Calculated properties

Calculations on rock salt cadmium(II) sulfide [Fm3̄m] (+1% isotropic strain within the (111) plane) with r2SCAN meta-GGA yield an a of 5.480 Å, a ρ_calc of 5.832 g/cm³, a nearest-neighbor distance averaged over all atoms of 2.740 Å, a minimum first-shell coordination distance d_min of S of 2.740 Å, a largest S–ligand distance in the first coordination shell of 2.740 Å and a relative change in the (111) interplanar spacing of -0.881 %. In the lab, unstrained CdS (Fm-3m) shows a = 5.464 Å (powder). In the lab, unstrained CdS (P63mc) shows a density of 4.8 g/cm³ (Ag-activated scintillator). Calculations on orthorhombic Y₂NiZn [Amm2] with r2SCAN meta-GGA yield an a of 4.385 Å, a b lattice parameter of 3.761 Å, a cell parameter along the c axis of 10.55 Å, a ρ_calc of 5.759 g/cm³ and a nearest-neighbor distance averaged over all atoms of 2.736 Å. Calculations on tetragonal Ru₃RhSn₈ [P422] with GGA-PBEsol yield an a of 6.372 Å, a cell parameter along the c axis of 5.693 Å, a ρ_calc of 9.740 g/cm³, a nearest-neighbor distance averaged over all atoms of 2.771 Å, a minimum first-shell coordination distance d_min of Sn of 2.768 Å and a largest Sn–ligand distance in the first coordination shell of 3.540 Å. With r2SCAN meta-GGA, we obtain for Hf3C2N [P-3m1] an a of 3.258 Å, a cell parameter along the c axis of 7.978 Å, a ρ_calc of 12.99 g/cm³ and a nearest-neighbor distance averaged over all atoms of 2.281 Å. Calculations on monoclinic ScAg₃As₂O₈ [C2/m] (uniaxial strain ∥ [010]: +2%) with r2SCAN meta-GGA yield an a of 9.029 Å, a b lattice parameter of 5.850 Å, a cell parameter along the c axis of 7.168 Å, a ρ_calc of 5.689 g/cm³, a nearest-neighbor distance averaged over all atoms of 1.835 Å and a minimum first-shell coordination distance d_min of Sc of 2.094 Å. With rev-vdW-DF2, we obtain for rhombohedral Te₂As₂S [R3̄m] an a of 3.925 Å, a cell parameter along the c axis of 28.75 Å, a ρ_calc of 5.677 g/cm³, a nearest-neighbor distance averaged over all atoms of 2.772 Å, a minimum first-shell coordination distance d_min of As of 2.750 Å and a largest As–ligand distance in the first coordination shell of 2.806 Å. With r2SCAN meta-GGA, we obtain for NaMgBN2 [I-4m2] an a of 4.081 Å, a cell parameter along the c axis of 8.852 Å, a ρ_calc of 1.940 g/cm³, a nearest-neighbor distance averaged over all atoms of 1.692 Å and an average nearest-neighbor distance around Na (CN = 4) of 2.220 Å. With r2SCAN meta-GGA, we obtain for rhombohedral ordered Ga₀.₅Al₀.₅N [R3̄m] an a of 2.922 Å, a cell parameter along the c axis of 14.32 Å, a ρ_calc of 5.868 g/cm³, a nearest-neighbor distance averaged over all atoms of 2.052 Å, a minimum first-shell coordination distance d_min of N of 2.037 Å and a largest N–ligand distance in the first coordination shell of 2.097 Å. With GGA-PBEsol, we obtain for orthorhombic Ru₄NiPdAl₄ [Amm2] (uniaxial strain ∥ [001]: -1.5%) an a of 4.190 Å, a b lattice parameter of 4.191 Å, a cell parameter along the c axis of 14.94 Å, a ρ_calc of 8.575 g/cm³, a nearest-neighbor distance averaged over all atoms of 2.542 Å and a minimum first-shell coordination distance d_min of Al of 2.519 Å. Calculations on Z-phase TaCrN [P4/nmm] with r2SCAN meta-GGA yield an a of 2.995 Å, a cell parameter along the c axis of 7.376 Å, a ρ_calc of 12.40 g/cm³, a nearest-neighbor distance averaged over all atoms of 2.102 Å, a minimum first-shell coordination distance d_min of N of 2.079 Å and a largest N–ligand distance in the first coordination shell of 2.315 Å. Calculations on rhombohedral Cd₂HgZnTe₄ [R3m] with r2SCAN meta-GGA yield an a of 4.555 Å, a cell parameter along the c axis of 44.87 Å, a ρ_calc of 6.186 g/cm³ and a nearest-neighbor distance averaged over all atoms of 2.769 Å. With r2SCAN meta-GGA, we obtain for monoclinic MoP₂ (molybdenum diphosphide) [C2/m] (-1.5% isotropic strain within the (001) plane) an a of 8.351 Å, a b lattice parameter of 3.122 Å, a cell parameter along the c axis of 7.524 Å, a ρ_calc of 6.097 g/cm³, a nearest-neighbor distance averaged over all atoms of 2.374 Å and a minimum first-shell coordination distance d_min of P of 2.179 Å. Experiment gives MoP2 (C2/m) c = 7.472 Å (X-ray diffraction, on the paper's own axes). Calculations on half-Heusler MnRhSb with r2SCAN meta-GGA yield an a of 6.101 Å, a ρ_calc of 8.179 g/cm³, a nearest-neighbor distance averaged over all atoms of 2.642 Å and an average nearest-neighbor distance around Sb (CN = 4) of 2.642 Å. Experiment gives it a = 6.152 Å (C1_b half-Heusler, 298 K). Calculations on monoclinic Ga₄SiO₈ [C2/m] (+4.5% isotropic strain within the (001) plane) with r2SCAN meta-GGA yield an a of 12.85 Å, a b lattice parameter of 3.075 Å, a cell parameter along the c axis of 9.246 Å, a ρ_calc of 5.010 g/cm³, a nearest-neighbor distance averaged over all atoms of 1.837 Å and a minimum first-shell coordination distance d_min of Si of 1.711 Å. Calculations on orthorhombic RhAl₂ [Cmcm] with r2SCAN meta-GGA yield an a of 3.605 Å, a b lattice parameter of 11.95 Å, a cell parameter along the c axis of 3.896 Å, a ρ_calc of 6.209 g/cm³ and a nearest-neighbor distance averaged over all atoms of 2.591 Å. With GGA-PBEsol, we obtain for rhombohedral Cs₂RbRhF₆ [R3̄] an a of 6.523 Å, a cell parameter along the c axis of 15.83 Å, a ρ_calc of 4.854 g/cm³ and a nearest-neighbor distance averaged over all atoms of 2.278 Å. Calculations on rock salt barium monotelluride [Fm3̄m] with r2SCAN meta-GGA yield an a of 7.062 Å, a ρ_calc of 4.996 g/cm³, a nearest-neighbor distance averaged over all atoms of 3.531 Å and an average nearest-neighbor distance around Te (CN = 6) of 3.531 Å. In experiments on it, a = 6.99 Å (powder, X-ray diffraction) and the density is 5.13 g/cm³ (298 K). With r2SCAN+D3(BJ), we obtain for Sr2Ca2IBr7 [Cm] an a of 12.85 Å, a b lattice parameter of 8.817 Å, a cell parameter along the c axis of 9.944 Å, a ρ_calc of 3.608 g/cm³, a nearest-neighbor distance averaged over all atoms of 2.951 Å and a conventional-cell β of 129.7 °. With HSE06 hybrid DFT, we obtain for trigonal NaFeO₆I [P312] an a of 4.968 Å, a cell parameter along the c axis of 5.260 Å, a ρ_calc of 4.457 g/cm³ and a nearest-neighbor distance averaged over all atoms of 1.937 Å. Calculations on orthorhombic IrAsTe [Pmn2₁] (-1% isotropic strain within the (100) plane) with r2SCAN meta-GGA yield an a of 3.966 Å, a b lattice parameter of 5.016 Å, a cell parameter along the c axis of 6.148 Å, a ρ_calc of 10.72 g/cm³, a nearest-neighbor distance averaged over all atoms of 2.511 Å and a minimum first-shell coordination distance d_min of As of 2.465 Å. In the lab, unstrained IrAsTe (pyrite type, Pa-3) shows a density of 11.19 g/cm³ (298 K, X-ray density). Calculations on monoclinic Sn₄S₂SeTe [Cm] with GGA-PBEsol yield an a of 14.03 Å, a b lattice parameter of 4.195 Å, a cell parameter along the c axis of 7.174 Å, a ρ_calc of 5.939 g/cm³, a nearest-neighbor distance averaged over all atoms of 2.863 Å and a conventional-cell β of 99.07 °. With r2SCAN meta-GGA, we obtain for Pb2SeTe [R-3m] (+1.5% biaxial strain in the (0001) plane) an a of 4.562 Å, a cell parameter along the c axis of 43.31 Å, a ρ_calc of 7.926 g/cm³, a nearest-neighbor distance averaged over all atoms of 3.175 Å, a minimum first-shell coordination distance d_min of Te of 3.257 Å and a largest Te–ligand distance in the first coordination shell of 3.262 Å. With r2SCAN meta-GGA, we obtain for AlBN2 [P-4m2] an a of 2.801 Å, a cell parameter along the c axis of 4.112 Å, a ρ_calc of 3.386 g/cm³, a nearest-neighbor distance averaged over all atoms of 1.695 Å, a minimum first-shell coordination distance d_min of B of 1.649 Å and a largest B–ligand distance in the first coordination shell of 1.649 Å. Calculations on trigonal ordered NbS₀.₅Se₁.₅ [P3m1] with r2SCAN+D3(BJ) yield an a of 3.428 Å, a cell parameter along the c axis of 12.47 Å, a ρ_calc of 5.953 g/cm³ and a nearest-neighbor distance averaged over all atoms of 2.555 Å.